Si2O3(OH)2 (Ccc2) was studied in DD-r2SCANH, where its bandgap difference (lowest direct − fundamental, DD-r2SCANH) equals 0.23 eV.

Within HSE06+D3, ordered Hf$_{0.5}$Ti$_{0.5}$Se$_{2}$ (P2/m) is found to have a V/N of 22.0 Å3/atom.

LiAsSe$_{2}$ (R$\bar{3}$) was studied in r2SCAN, where its total magnetic moment per atom equals 0.00 Bohr magnetons per atom.

Within r2SCAN, Na$_{2}$CoO$_{3}$ (Cmc2$_{1}$) is found to have a calculated smallest valence-to-conduction band separation at the same k-point of 1.16 eV.

KTaO$_{3}$ (R$\bar{3}$) was studied in r2SCAN, where its heat of formation equals -2.88 eV/atom. Measurements on KTaO3 (perovskite, Pm-3m) find a formation enthalpy of -1408 kJ/mol, or -2.919 eV/atom (powder, calorimetry).

the Nd$_{2}$TeS$_{2}$(01$\bar{1}$1) surface (P$\bar{3}$m1) was studied in r2SCAN (remark: 4f levels left out), where its ionization potential equals 5.57 eV.

CsYSn2S6 (P63/mcm, #193) was studied in PBE, where its V/N equals 32.8 Å3/atom.

TiRuP (P$\bar{6}$2m) was studied in r2SCAN+rVV10, where its calculated band gap equals 0.00 eV. Experimentally, TiRuP (P-62m) has a band gap of 0 eV (a metal, no gap).

CaPtSiH (P4/nmm) was studied in r2SCAN, where its ρ equals 6.81 g/cm3, its E$_{compound}$ − E$_{competing}$ phases equals 116 meV per atom, its crystal binding energy relative to isolated atoms equals 4.46 eV/atom and its N(E$_{F}$) equals 0.31 per eV per atom.

YNi$_{3}$Pt$_{2}$ (P6/mmm) was studied in r2SCAN, where its V/N equals 15.3 Å3/atom.

Within an optimally tuned hybrid (PBE-based), Ba$_{2}$HfO$_{4}$ (I4/mmm) is found to have a tuned short-range exact-exchange mixing parameter of 24.2 % and a WF spread Ω for the orbital used to tune the hybrid of 1.57 Å².

Within optB86b-vdW, PdTa2Se6 (C2/m) is found to have a V/N of 22.2 Å3/atom.

Within HSE06, Bi$_{2}$MgTiO$_{6}$ (R3) is found to have a calculated smallest valence-to-conduction band separation at the same k-point of 4.07 eV.

Within r2SCAN, the NiRhP(100) surface (P4/nmm) (non-spin-polarized) is found to have an electron work function of 4.98 eV.

YCd$_{2}$ (I4/mmm) was studied in r2SCAN, where its ρ equals 7.22 g/cm3, its E$_{compound}$ − E$_{competing}$ phases equals 108 meV per atom, its crystal binding energy relative to isolated atoms equals 2.36 eV/atom and its N(E$_{F}$) equals 0.60 per eV per atom.

Al(OH)F$_{2}$ (Cc) was studied in HSE06, where its calculated smallest valence-to-conduction band separation at the same k-point equals 8.00 eV.

MgVO$_{2}$ (P$\bar{3}$m1) was studied in r2SCAN+rVV10, where its V/N equals 9.5 Å3/atom.

Within r2SCAN+U, Cu$_{2}$MnCl$_{4}$ (I$\bar{4}$) is found to have a heat of formation of -0.95 eV/atom.

Within r2SCAN, HfTaIr4B4 (P1) is found to have a shear elastic modulus of 125.9 GPa and a modulus of elasticity in tension of 331 GPa.

Within HSEsol, RbCu$_{4}$Br$_{5}$ (F$\bar{4}$3m) is found to have a heat of formation of -0.66 eV/atom.

Within r2SCAN, Na4AgHgF8 (Cmmm) is found to have a heat of formation of -2.26 eV/atom.

YPdAs (Pnma) was studied in the RPA on formation and cohesion (on PBEsol's orbitals), where its E$_{coh}$ (RPA) equals 4.79 eV/atom.

Within HSE06, ZnMn$_{2}$F$_{6}$ (C2/m) is found to have a V/N of 12.8 Å3/atom.

Within PBE linear response, mean field, NbMn$_{2}$Co$_{4}$Ge (P4/mmm) (transition: Curie) is found to have a mean-field Curie temperature from linear-response theory of 1224 K.

Ba$_{2}$Zn$_{3}$Ga (P6/mmm) was studied in r2SCAN, where its total magnetic moment per atom equals 0.00 Bohr magnetons per atom.

Within r2SCAN+rVV10, AcBiPo (I4/mmm) is found to have a total magnetic moment per atom of 0.00 Bohr magnetons per atom.

KAuTe (Pmma) was studied in r2SCAN+rVV10, where its heat of formation equals -0.72 eV/atom.

Within r2SCAN, Lu$_{3}$Ni$_{3}$Bi$_{4}$ (I$\bar{4}$3d) is found to have a ρ of 11.65 g/cm3, an E$_{compound}$ − E$_{competing}$ phases of 107 meV per atom, a crystal binding energy relative to isolated atoms of 4.12 eV/atom and a N(E$_{F}$) of 0.47 per eV per atom.

Within r2SCAN+rVV10, InVCl3 (P63/mmc) is found to have a V/N of 24.0 Å3/atom.

PbF$_{2}$ (P4/nmm) was studied in r2SCAN, where its heat of formation equals -2.54 eV/atom. When PbF2 (phase not stated) is measured, the formation enthalpy is -159.5 kcal/mol (298 K).

BeNi$_{2}$F$_{9}$ (P1) was studied in r2SCAN+U, where its heat of formation equals -2.05 eV/atom.

Within r2SCAN+rVV10, ZrB6O9Te2 (P321) is found to have a ρ of 3.64 g/cm3, an E$_{compound}$ − E$_{competing}$ phases of 82 meV per atom and a crystal binding energy relative to isolated atoms of 6.40 eV/atom.